First-principles data

## Sn3PtS8 (R-3m), +1.6% biaxial strain in the (0001) plane, other dimensions held
PBEsol results
avg. NN distance r_NN: 2.469 Å
min. Pt–1NN distance: 2.385 Å
maximum first-shell Pt–neighbour separation r_max: 2.385 Å

## BaSrZr2O6 (No. 25)
rigid-ion Morse (force field) results
remark: doubtful; without LO-TO splitting
top zone-centre optical mode: 871 cm^-1

## Ag2Ta8O21 (No. 12)
LAK results
remark: doubtful: it includes the strain energy of another functional's geometry
E_form: -2.90 eV per atom

## GeSn2S3Se3, two-dimensional crystal
PBE results
conduction-band effective mass: 0.33 mₑ

## Zr2MnCoSe2 (R3m), -1% biaxial strain in the (0001) plane
PBE results
E_strained − E_unstrained: 2.310 meV atom⁻¹
avg. in-plane stress (+ = tension): -2.198 GPa

## FeVN2Cl2 (P-6m2), +2% uniaxial strain along [1-100], other dimensions held
rev-vdW-DF2 results
avg. NN distance r_NN: 2.045 Å
min. Fe–1NN distance: 2.421 Å
maximum first-shell Fe–neighbour separation r_max: 2.430 Å

## In2GaAlN4 (Pm), +1% uniaxial strain along [010]
LDA results
conduction-band effective mass: 0.13 mₑ

## WSbI (No. 187), at p = 3 GPa
rev-vdW-DF2 results
lattice parameter a: 3.339 Å
cell parameter along the c axis: 14.29 Å
crystal density: 10.41 g/cm3
avg. NN distance r_NN: 2.790 Å
min. W–1NN distance: 2.776 Å
maximum first-shell W–neighbour separation r_max: 2.804 Å

## TiSi2O6 (No. 5), -3% (001) biaxial strain
HSE06 results
theoretical bandgap: 6.07 eV

## HfZrCoP (No. 6)
PBE results
volume per atom: 16.4 Å^3/atom

## Sb2PI (No. 166), at p = 4.5 GPa
PBE results
volume per atom: 25.3 Å^3/atom

## β-quartz silicon dioxide
HSE06 results
theoretical minimum direct band gap: 7.753 eV
experiment: SiO2 (P42/mnm): optical gap = 8.75 eV (single crystal, 290 K, optical absorption threshold)